Computed values

PBEsol run on BeZn₄SeTe₄ [Imm2, #44], under biaxial strain of +0.5% in the (100) plane finished: energy relative to the unstrained cell = 0.427 meV/atom, mean in-plane stress, positive in tension = 0.534 GPa
r2SCAN run on K₃RbAu₂Sb₂ [Pm, #6] finished: formation energy = -0.6 eV/atom
WC run on ZrHf₂Ru₃ [P4/mmm, #123], constrained to the ZrTi₂Ru₃ lattice finished: density of states within about 0.2 eV of the Fermi level = 0.256 states/eV per atom
vdW-DF3-opt1 run on VIr₂Ni₂ [C2/m, #12] (remark: doubtful: the average over energy may be far from the value at the Fermi level itself, and can even change the other way) finished: density of states within about 0.2 eV of the Fermi level = 1.306 states/eV per atom
MS1 run on half-Heusler CoNbSb finished: formation energy = -0.3 eV/atom
BLYP run on potassium hexafluoropalladate(IV) (K₂PdF₆) [P3̄m1, #164] finished: formation energy = -2.2 eV/atom; vs expt.: formation enthalpy -2040 kJ/mol (at 298 K, by solution calorimetry)
HSE06 run on barium hexafluorostannate (BaSnF₆) [Cmme, #67] finished: density = 5.164 g/cm³, mean distance to the nearest neighbour = 2.123 Å, lattice constant a = 7.682 Å, lattice constant b = 11.25 Å, lattice constant c = 5.509 Å, mean distance from the Sn site to its 8 nearest neighbours = 2.111 Å
MS-PBEl run on Ti₂PdPtZn₂In₂ [P4̄m2, #115] finished: density of states within about 0.2 eV of the Fermi level = 0.459 states/eV per atom
PBEsol run on YCoRuP₂ [F222, #22] finished: density of states within about 0.4 eV of the Fermi level = 0.505 states/eV per atom, highest zone-centre vibration of the computed cell = 439.5 cm⁻¹, energy of mixing from YCo2P2 and YRu2P2 in the I4/mmm structure = 38.44 meV/atom
SevenNet-0 (machine-learned potential) run on Ti2C [P-3m1] finished: highest zone-centre vibration of the computed cell = 627.1 cm⁻¹
LDA+U run on Cd2ZnSeTe2 [Cm] finished: calculated smallest direct gap = 0.493 eV
PBEsol run on dicobalt nitride (Co₂N) [Pnnm, #58], under biaxial strain of +0.8% in the (001) plane finished: lowest optical phonon at the zone centre (negative if imaginary) = 104.8 cm⁻¹
HSE06 run on Nb₂PtAl₃ [Cmmm, #65], under biaxial strain of +1% in the (001) plane finished: volume = 16 Å³/atom
PET-MAD-S 1.6 (machine-learned potential) run on MgTiF6 [R-3] (remark: without LO-TO splitting) finished: highest zone-center phonon frequency = 654 cm-1
HSE06 run on In₂GaAlP₃Sb [Cm, #8], under biaxial strain of +1% in the (001) plane finished: lattice constant a = 8.373 Å, lattice constant b = 8.300 Å, lattice constant c = 5.813 Å, density = 4.448 g/cm³, mean distance to the nearest neighbour = 2.483 Å, shortest distance from Al to its first shell of neighbours = 2.417 Å
PET-OMat-S (machine-learned potential) run on Mg₂ScSn [P4/mmm, #123] finished: volume = 22 Å³/atom
PBEsol run on Ca6Se3Te2S [C2/m] finished: volume = 27 Å³/atom
HSE06 run on SrMo₂Si₂C [P4/mmm, #123] finished: density of states within about 0.2 eV of the Fermi level = 0.274 states/eV per atom, shear modulus (Hill average) = 115.3 GPa, Young's modulus (Hill average) = 277.8 GPa, elastic constant C11 = 393.6 GPa, elastic constant C12 = 80.71 GPa, elastic constant C13 = 64.71 GPa
GFN1-xTB (tight binding) run on zinc-blende SiGe, under biaxial strain of +3.6% in the (111) plane finished: volume = 24 Å³/atom
HSE06 run on zircon-type BVO, under uniaxial strain of +1.6% in the [100] direction, other dimensions fixed finished: calculated band gap = 4.0 eV
HSE06+D3 run on HfPtS₄ [P3̄m1, #164], under biaxial strain of -2% in the (0001) plane finished: strain normal to the (0001) plane = 1.518 %
HSE12s run on spinel nickel germanate, pressure: 12 GPa finished: lowest optical phonon at the zone centre (negative if imaginary) = 180.0 cm⁻¹
HSE06 run on fluorite-type lutetium dihydride [Fm3̄m, #225] finished: formation energy = -0.7 eV/atom; vs expt.: formation enthalpy -49.5 kcal/mol (from dissociation pressures)
PET-MAD-S 1.6 (machine-learned potential) run on In₂Al₂N₃Sb [Cm, #8] (remark: without LO-TO splitting) finished: highest zone-center phonon frequency = 688 cm-1